Computed values

crystal  space group  case  method  remark  result  experimental value
RuCo  Cmmm  -  DFT-LDA  -  electronic density of states near the Fermi level (within about 0.2 eV) 1.710 states/eV per atom; average Fermi velocity 2.999 10⁵ m/s; degree of spin polarisation around EF -26.75 %; maximum spin magnetic moment on a single atom 1.309 μ_B  -
shcherbinaite (vanadium pentoxide)  -  -  DFT (PBEsol)  -  mean atomic volume 12.5 Å³ per atom  volume = 12.91 Å³/atom (diffraction)
W2MoO9  Cmmm  +1% biaxial strain in the (010) plane  PET-OMAD-S (machine-learned potential)  -  strain energy per atom 4.257 meV per atom; average in-plane stress (tensile positive) 4.476 GPa  -
Al2InGa3N3Sb3  P31m  -  DFT (PBEsol)  -  electronic density of states near the Fermi level (within about 0.4 eV) 0.212 states/eV per atom  -
HfSeS  P-3m1  -1.5% biaxial strain in the (0001) plane  PBE+D3(BJ)  -  cell length a 3.608 angstrom; cell length c 23.85 angstrom; volumetric mass density 7.153 g/cm^3; mean nearest-neighbour (NN) spacing 2.595 angstrom; shortest Se–neighbor distance in the first coordination shell 2.647 angstrom; distance from selenium to the furthest atom in its first coordination sphere 2.649 angstrom  -
Hf2Cr3N5  I4/mmm  -  DFT (PBEsol)  not the ground state  electronic density of states near the Fermi level (within about 0.2 eV) 0.543 states/eV per atom; degree of spin polarisation around EF 36.67 %  -
argutite (germanium dioxide)  -  +1% biaxial strain in the (001) plane  PET-OMAD-S (machine-learned potential)  -  strain energy per atom 2.035 meV per atom; average in-plane stress (tensile positive) 3.379 GPa  -
LiZn4PBi2  P4/mmm  -  WC  -  mean atomic volume 26.2 Å³ per atom  -
Fe3Co2Ni  P4/mmm  -  MEAM (force field)  -  minimum optical phonon frequency ω_min at the Γ point (imaginary modes negative) 149.2 cm-1  -
CsPbBr2I  Amm2  +1.5% uniaxial strain along [100]  DFT (PBEsol)  -  mean atomic volume 44.1 Å³ per atom  -
GeScSbSe4  I-4m2  -  PET-OMat-S (machine-learned potential)  -  enthalpy of formation -0.66 eV per atom  -
Ge3Si3N8  Pm  -  SCAN  -  me* 0.36 m_e  -
Ni4AgCuSn2  R-3m  -  LDA (VWN)  -  electronic density of states near the Fermi level (within about 0.2 eV) 0.521 states/eV per atom  -
Cu4GaNbO8  I-4m2  -  r2SCAN meta-GGA  -  enthalpy of formation -1.44 eV per atom  -
Ge4Se3S  Pc  -  DFT-LDA  -  me* 0.18 m_e  -
hexagonal nickel selenide  -  +2% biaxial strain in the (11-20) plane  DFT-LDA  -  mean atomic volume 14.5 Å³ per atom  unstrained NiSe (P63/mmc): volume = 15.55 Å³/atom (diffraction)